Simulation summary

With r2SCAN, we obtain for Ag5Al4 [P-1] (+1.5% uniaxial strain along [001]) an atomic volume of 16.5 Å3/atom. With PBEsol, we obtain for CoAuAgIn [I-4m2, no. 119] (at 1.5 GPa) an atomic volume of 15.9 Å3/atom. Calculations on W2ZrS5Te [P3m1, no. 156] with optB88-vdW yield an atomic volume of 20.9 Å3/atom. Experimentally, unstrained C26H16O2 (P21/c) has a volume of 10.26 Å³/atom (296 K, diffraction). With r²SCAN+D3(BJ), we obtain for C26H16O2 [P21/c] (+1% biaxial strain in the (010) plane) an atomic volume of 9.7 Å3/atom. With r²SCAN+D3(BJ), we obtain for C8H5IN4 [P-1] (at 3 GPa) an atomic volume of 10.4 Å3/atom. With r2SCAN, we obtain for CoNi5 [P4/mmm] (+0.5% biaxial strain in the (001) plane) an atomic volume of 10.6 Å3/atom. Calculations on Br3F [Cmc21, no. 36] with PET-MAD-S 1.6+D3(BJ) (machine-learned potential) yield an atomic volume of 27.5 Å3/atom. With HSE06+D3, we obtain for In7GaSe4S4 [P3m1, no. 156] (at 0.5 GPa) an atomic volume of 27.3 Å3/atom. Calculations on Be4ZnS5 [I-4m2, no. 119] with r2SCAN yield an atomic volume of 15.4 Å3/atom. When C10H4N4S4 (P21/c) is measured, the volume is 13.06 Å³/atom (291 K, diffraction). Calculations on C10H4N4S4 [P21/c] with PET-MAD-S 1.6+D3(BJ) (machine-learned potential) yield an atomic volume of 13.1 Å3/atom. With PBEsol, we obtain for BaCa2ZnSnSiO8 [P3, no. 143] an atomic volume of 13.4 Å3/atom. Calculations on Al2SSe2 [I41md, no. 109] (under uniaxial strain of -1.2% in the [110] direction) with PBEsol yield an atomic volume of 26.8 Å3/atom. Experimentally, C9H6FeO8 (P-1) at ambient pressure has a volume of 11.81 Å³/atom (100 K, diffraction). With r²SCAN+D3(BJ), we obtain for C9H6FeO8 [P-1] (at 1 GPa) an atomic volume of 10.6 Å3/atom. With PET-MAD-S 1.6 (machine-learned potential), we obtain for Ta3NbRu4 [I4/mmm, no. 139] an atomic volume of 15.8 Å3/atom. Calculations on Sc2AuAl [P4/mmm, no. 123] with PBEsol yield an atomic volume of 19.1 Å3/atom. With r2SCAN, we obtain for Sr2CdZnO2Te2 [P3m1, no. 156] an atomic volume of 24.7 Å3/atom. Experimentally, Br (Cmce) at ambient pressure has a volume of 31.89 Å³/atom (5 K, diffraction). With HSE06+D3(BJ), we obtain for bromine [C2/m, no. 12] (at 4 GPa) an atomic volume of 26.8 Å3/atom. With SevenNet-l3i5 (machine-learned potential), we obtain for MnNi3Al2 [P4/mmm] an atomic volume of 11.8 Å3/atom. With HSE06, we obtain for MnPt4Li3 [Pmmm] an atomic volume of 13.9 Å3/atom. Calculations on CaMnF6 [R-3, no. 148] with PBEsol yield an atomic volume of 14.4 Å3/atom. With r2SCAN, we obtain for MgBi2O4 [C2/m] (at 4.5 GPa) an atomic volume of 13.5 Å3/atom. With r2SCAN, we obtain for monoclinic AlNbO4 [C2/m] (-0.8% uniaxial strain along [010]) an atomic volume of 11.7 Å3/atom. Calculations on LiScTaCoCu2Al3 [Pm, no. 6] ((001) in-plane biaxial strain of +0.8%) with PBEsol yield an atomic volume of 14.9 Å3/atom. Calculations on Sr2PtAl [R3m, no. 160] with HSE06 yield an atomic volume of 34.3 Å3/atom. With rSCAN, we obtain for Rb2NbBr6 [Fm-3m, no. 225] an atomic volume of 33.0 Å3/atom. With r2SCAN, we obtain for In7GaAs4Bi4 [Pm, no. 6] an atomic volume of 32.5 Å3/atom. With PBEsol, we obtain for Sr2Bi2S7 [Imma, no. 74] an atomic volume of 26.0 Å3/atom. With HSE06+D3, we obtain for Ge2S3H2 [R-3, no. 148] ((0001) in-plane biaxial strain of -1.5%) an atomic volume of 21.4 Å3/atom. Calculations on Sc2Ir4SnGe [P4/nmm, no. 129] with HISS yield an atomic volume of 15.5 Å3/atom. Calculations on Ca2Ir4ZnSi3 [P-4m2, no. 115] with PBEsol yield an atomic volume of 16.7 Å3/atom. With revTPSS, we obtain for Mg6SnSiNF [F-43m, no. 216] (under uniaxial strain of -0.8% in the [111] direction) an atomic volume of 16.4 Å3/atom. In experiments on unstrained KAlO2 (Pbca), the volume is 14.35 Å³/atom (diffraction). Calculations on KAlO2 [Pbca] (+0.8% biaxial strain in the (001) plane) with MACE-MPA-0+D3(BJ) (machine-learned potential) yield an atomic volume of 14.6 Å3/atom.